First-principles data

Ba$_{2}$ScO$_{4}$(001) (space group I4/mmm), 13.2-Å-thick slab; HSE06 hybrid DFT; calculated band gap: 0.0 eV
Rb4Hg2O (space group C2/m), (010) surface, 10.7 Å film; HSE06 hybrid DFT; calculated band gap: 0.0 eV
KAgF$_{6}$(11$\bar{2}$0) (space group R$\bar{3}$m), 3.8-Å-thick slab; GW (G0W0 from r2SCAN); calculated band gap: 6.9 eV
Gd$_{3}$Pd$_{3}$CdSn$_{2}$ (space group Amm2); HSE06 hybrid DFT; calculated band gap: 0.0 eV
NbW2MoS8 (space group Pm); HSE06+D3(BJ); calculated band gap: 0.0 eV
BaH2TeO2F4 (space group Pmn21), (100) surface, 12.3 Å film; rMS-RPBEl; calculated band gap: 5.2 eV [measured: bulk BaH2TeO2F4 (Pmn21): optical gap = 5.9 eV]
HgAsP(11$\bar{2}$0) (space group P3m1), 5.2-Å-thick slab; GGA-PBEsol; calculated band gap: 0.9 eV
TiV2 (space group I4/mmm), (110) surface, 8.6 Å film; HSEsol; calculated band gap: 0.0 eV
In$_{2}$AlTeSe$_{2}$ (space group Cm); rev-vdW-DF2; calculated band gap: 0.5 eV
MnCoTe$_{2}$ (space group P$\bar{4}$m2), freestanding sheet, N = 2 layers; r2SCAN+rVV10; calculated band gap: 0.0 eV
Ti2RhSi2 (space group C2/m), (001) surface, 7.9 Å film; GGA-PBEsol; calculated band gap: 0.0 eV
Ge$_{2}$PtS$_{2}$Te$_{2}$ (space group C2/m), freestanding sheet, number of layers: 1; r2SCAN meta-GGA; calculated band gap: 1.2 eV
AgInSe2 (space group Pna21); HSE06 hybrid DFT; calculated band gap: 1.1 eV [measured: AgInSe2 (chalcopyrite, I-42d): band gap = 1.23 eV (100 K, optical absorption)]
IrNiSn$_{4}$ (space group P4/mmm); HSE06 hybrid DFT; calculated band gap: 0.0 eV
InAl$_{4}$PSb$_{4}$(100) (space group I$\bar{4}$), 19.2-Å-thick slab; HSEsol; calculated band gap: 1.1 eV
ZnHg$_{3}$Te$_{4}$ (space group Pmn2$_{1}$); N12; calculated band gap: 0.0 eV
Sc2S (space group P4/nmm), (101) surface, 10.1 Å film; HSE06 hybrid DFT; calculated band gap: 0.0 eV
Zr$_{4}$VIrGa$_{2}$ (space group I4/mmm); HSEsol; calculated band gap: 0.0 eV
ZnMoF$_{6}$(11$\bar{2}$0) (space group R$\bar{3}$), 10.4-Å-thick slab; HSE12s; calculated band gap: 2.0 eV
Ti2Si (space group I4/mcm); HSE06 hybrid DFT; calculated band gap: 0.0 eV
Li$_{2}$PbGeS$_{3}$Se(010) (space group Cm), 13.8-Å-thick slab; HSE03; calculated band gap: 2.6 eV
PtAuAg2 (space group C2/m), (010) surface, 8.5 Å film; r2SCAN meta-GGA; calculated band gap: 0.0 eV
Y$_{5}$PdTe$_{4}$ (space group I4/m); TASK; calculated band gap: 0.0 eV
LiMgInO3 (space group Imm2), (010) surface, 6.4 Å film; GGA-PBEsol; calculated band gap: 2.2 eV
SrRh$_{2}$SiGe(110) (space group P4/nmm), 4.2-Å-thick slab; HSE06 hybrid DFT; calculated band gap: 0.0 eV
NaCl-type thulium monoarsenide; HISS; calculated band gap: 0.0 eV
monoclinic Li₃CeBi₂ (space group C2/m); r2SCAN meta-GGA; calculated band gap: 0.3 eV
lithium metaplumbate, (010)-oriented film, about 14 Å thick, with zirconium in place of the outermost lead; HSE06 hybrid DFT; calculated band gap: 1.8 eV
WIrRh, (010)-oriented film, ~9 Å thick, indexed on the ordered crystal's axes, outermost Ir replaced by Ni; HSE06 hybrid DFT; calculated band gap: 0.0 eV
TiV$_{2}$C$_{2}$(11$\bar{2}$0) (space group R$\bar{3}$m), 5.9-Å-thick slab; r2SCAN meta-GGA; calculated band gap: 0.0 eV
Ni2AuZn (space group P4/mmm); HSE06 hybrid DFT (remark: doubtful: the cell isn't fully relaxed); calculated band gap: 0.0 eV
Sr$_{2}$ScZrO$_{6}$ (space group P2$_{1}$/c); r2SCAN meta-GGA; calculated band gap: 0.0 eV